First-principles data

Sr2Sn3O8(1 1 0) (#12), film 11.1 angstroms in thickness by DFT (PBEsol) => theoretical smallest direct gap 2.072 eV
TiSn4Se10 (C2/m), sheet, 1 layer by HISS => theoretical smallest direct gap 1.602 eV
Cd3S2Se(10-10) (#186), film 7.3 angstroms in thickness by HSE06 hybrid DFT => theoretical smallest direct gap 2.355 eV
MgAg2SiTe4(1 0 0) (#121), film 9.4 angstroms in thickness by HSE06 hybrid DFT (remark: doubtful: the cells may differ in a second way, such as a distortion that only some of them made, so their differences needn't come from the stated change) => theoretical smallest direct gap 1.323 eV
K2LaReN4 (I-4) by DFT (PBEsol) => theoretical smallest direct gap 2.122 eV
ordered Hf0.25Zr0.25Ti0.5S2 (#12) by HISS => theoretical smallest direct gap 1.543 eV, hole mass (harmonic mean over directions) 0.334 m_e
HgInPSe(11-20) (#160), film 12.6 angstroms in thickness by HSE06 hybrid DFT => theoretical smallest direct gap 1.357 eV
In2ZrF6(0 1 0) (#12), film 11.6 angstroms in thickness by HSE06 hybrid DFT => theoretical smallest direct gap 4.122 eV
Ga3P2As(0 1 0) (#9), film 11.7 angstroms in thickness by HISS => theoretical smallest direct gap 2.608 eV
Li4CuNBr2 (Immm), (100) surface, 7.3 Å film by HISS+SOC => theoretical smallest direct gap 2.188 eV
Ag2SiAs2(1 1 0) (#122), film 14.4 angstroms in thickness by sX-LDA => theoretical smallest direct gap 1.356 eV
K2HgCl4 (#12) by DFT (PBEsol) => theoretical smallest direct gap 2.813 eV
vacancy-ordered double perovskite cesium hexachlorozirconate(1 1 1), film 12.0 angstroms in thickness by HSE06 hybrid DFT => theoretical smallest direct gap 5.189 eV; vs experiment: Cs2ZrCl6 (Fm-3m): optical gap = 4.77 eV (nanostructure, UV-visible absorption onset)
VOF3 (vanadium(V) oxyfluoride) (#36) by DFT-LDA => theoretical smallest direct gap 3.666 eV
Ga4AlP3Sb2 (Cm) by HSE06 hybrid DFT => theoretical smallest direct gap 1.306 eV
PbS (lead(II) sulfide) (#11), (0 1 0) slab, film 6.0 angstroms in thickness by HSE06 hybrid DFT => theoretical smallest direct gap 1.711 eV; vs experiment: bulk PbS (rocksalt, Fm-3m): smallest direct gap = 0.41 eV (300 K, direct)
Ge5Si(10-10) (#189), 11.9 Å slab, dangling bonds saturated with H by rev-vdW-DF2 => theoretical smallest direct gap 1.161 eV
Na2Tl3Br5(1 0 0) (#12), film 12.7 angstroms in thickness by HSE03 => theoretical smallest direct gap 3.643 eV
MgCd2Hg2Te5 (Imm2), (100) surface, 9.2 Å film by HSE06 hybrid DFT => theoretical smallest direct gap 1.825 eV
HgSe (mercuric selenide) (#59), (0 0 1) slab, film 6.4 angstroms in thickness by HSE06 hybrid DFT => theoretical smallest direct gap 1.158 eV; vs experiment: bulk HgSe (F-43m): band gap = 0.0 eV (zero-gap material)
Ge4SSe2Te (Pm), sheet, 3 layers by r2SCAN+rVV10+SOC => theoretical smallest direct gap 1.058 eV
16H polytype of cadmium(II) iodide (#186) by HSE12s => theoretical smallest direct gap 3.463 eV; vs experiment: CdI2 (4-layer polytype, P-3m1): smallest direct gap = 3.6 eV (film, 150 nm, 295 K, optical absorption)
KP (P212121), (100) surface, 6.0 Å film by HSE06 hybrid DFT => theoretical smallest direct gap 1.568 eV
ordered In0.75Ga0.25P0.25As0.75(0 1 0) (#8), film 10.5 angstroms in thickness by r2SCAN meta-GGA => theoretical smallest direct gap 1.186 eV
Ag2SeO4 (silver selenate) (#70), (0 0 1) slab, film 15.7 angstroms in thickness by HISS => theoretical smallest direct gap 3.434 eV
YScAl2N4(11-20) (#160), film 7.8 angstroms in thickness by DFT (PBEsol) => theoretical smallest direct gap 0.977 eV
BeZnS2 (#33) by r2SCAN meta-GGA => theoretical smallest direct gap 4.059 eV
KZrF5 (#71) by r2SCAN+D3(BJ)+SOC => theoretical smallest direct gap 6.857 eV
ordered Hf0.5Zr0.5S2 (#12), 2D sheet, 2L by HSE06+D3 => theoretical smallest direct gap 1.959 eV
SiC (silicon carbide) (#8), (0 1 0) slab, film 4.4 angstroms in thickness by WC (remark: doubtful: the gap is so narrow that the bands may be crossed or inverted) => theoretical smallest direct gap 0.079 eV; vs experiment: bulk SiC (3C, F-43m): smallest direct gap = 5.8 eV (X5v-X1c critical point transition, assigned with band calculation, reflectivity)
RbNa2Bi(1 1 0) (#225), film 14.1 angstroms in thickness by HSE06 hybrid DFT => theoretical smallest direct gap 0.255 eV
AgHg2InS4(0 1 0) (#8), film 6.2 angstroms in thickness by DFT (PBEsol) => theoretical smallest direct gap 1.389 eV